DFT results

sulvanite-type Cu3TaS4 was studied in r2SCAN, Reuss's bound at 300 K, where its Reuss bulk modulus at 300 K by r2SCAN equals 40.1 GPa. RuSbAs (Pmn2_1) was studied in r2SCAN, Reuss's bound at 300 K, where its Reuss bulk modulus at 300 K by r2SCAN equals 135 GPa. Within r2SCAN, Reuss's bound at 300 K, BaCu2SeS (P4/nmm) is found to have a Reuss bulk modulus at 300 K by r2SCAN of 60.5 GPa. Within r2SCAN, Reuss's bound at 300 K, ThSe2 (Fm-3m) is found to have a Reuss bulk modulus at 300 K by r2SCAN of 77 GPa. Within r2SCAN, Reuss's bound at 300 K, Mg2C (Fm-3m) is found to have a Reuss bulk modulus at 300 K by r2SCAN of 93 GPa. As measured, Mg2C (Fm-3m) has a bulk modulus of 87 GPa (cubic). Pr2Ni5B4 (C2/m) was studied in r2SCAN, Reuss's bound at 300 K, where its Reuss bulk modulus at 300 K by r2SCAN equals 145.4 GPa. wurtzite BP was studied in r2SCAN, Reuss's bound at 300 K, where its Reuss bulk modulus at 300 K by r2SCAN equals 165 GPa. As measured, BP (F-43m) has a bulk modulus of 172 GPa. Within r2SCAN, Reuss's bound at 300 K, BeAl2S4 (I-42m) is found to have a Reuss bulk modulus at 300 K by r2SCAN of 61 GPa. Within r2SCAN, Reuss's bound at 300 K, SrBiO2I (Cmcm) is found to have a Reuss bulk modulus at 300 K by r2SCAN of 35 GPa. Na2AuBi (Cmcm) was studied in r2SCAN, Reuss's bound at 300 K, where its Reuss bulk modulus at 300 K by r2SCAN equals 22 GPa. MoCoB4 (P-6m2) was studied in r2SCAN, Reuss's bound at 300 K, where its Reuss bulk modulus at 300 K by r2SCAN equals 265.7 GPa. Within r2SCAN, Reuss's bound at 300 K, RbTaMoO6 (P4_1) is found to have a Reuss bulk modulus at 300 K by r2SCAN of 78.8 GPa. Within r2SCAN, Reuss's bound at 300 K, KB6 (Pm-3m) is found to have a Reuss bulk modulus at 300 K by r2SCAN of 134 GPa. NaLi2Br3 (P-3m1) was studied in r2SCAN, Reuss's bound at 300 K, where its Reuss bulk modulus at 300 K by r2SCAN equals 21 GPa. B1 LaS was studied in r2SCAN, Reuss's bound at 300 K, where its Reuss bulk modulus at 300 K by r2SCAN equals 80.5 GPa. Experimentally, it has a bulk modulus of 83 GPa (fcc). Within r2SCAN, Reuss's bound at 300 K, AuCu3-type ThSn3 (Pm-3m) is found to have a Reuss bulk modulus at 300 K by r2SCAN of 69.2 GPa. Tm2NiAs2 (P6_3/mmc) was studied in r2SCAN, Reuss's bound at 300 K, where its Reuss bulk modulus at 300 K by r2SCAN equals 103.1 GPa. YIn2 (Imma) was studied in r2SCAN, Reuss's bound at 300 K, where its Reuss bulk modulus at 300 K by r2SCAN equals 58.2 GPa. Within r2SCAN, Reuss's bound at 300 K, monoclinic NiP2 is found to have a Reuss bulk modulus at 300 K by r2SCAN of 99.3 GPa. Within r2SCAN, Reuss's bound at 300 K, NaBaIrH6 (F-43m) is found to have a Reuss bulk modulus at 300 K by r2SCAN of 31.4 GPa. Within r2SCAN, Reuss's bound at 300 K, ErMgGa (P-62m) is found to have a Reuss bulk modulus at 300 K by r2SCAN of 64.1 GPa. Li2BiSe2Br (P-3m1) was studied in r2SCAN, Reuss's bound at 300 K, where its Reuss bulk modulus at 300 K by r2SCAN equals 29.3 GPa. Within r2SCAN, Reuss's bound at 300 K, half-Heusler MgNiSb (F-43m) is found to have a Reuss bulk modulus at 300 K by r2SCAN of 87.2 GPa. Within r2SCAN+rVV10, Reuss's bound at 300 K, zinc-blende MgSe (F-43m) is found to have a Reuss bulk modulus at 300 K by r2SCAN of 50 GPa. As measured, MgSe (Fm-3m) has a bulk modulus of 62.8 GPa (powder, energy-dispersive X-ray diffraction under pressure).